Calculated properties

Ac2O2Te [P-3m1, #164] was studied in r2SCAN, where its mean atomic volume equals 25 Å^3/atom. Experiment gives CsAlO2 (Fd-3m) a volume of 16.60 Å³/atom (diffraction). Within r2SCAN, caesium aluminate (CsAlO2) [Fd-3m, #227] is found to have a mean atomic volume of 17 Å^3/atom. Rh5Bi8 [P2/m] was studied in r2SCAN+rVV10, where its mean atomic volume equals 24 Å^3/atom. Within r2SCAN, B4AsP3 [I-42m, #121] is found to have a mean atomic volume of 12 Å^3/atom.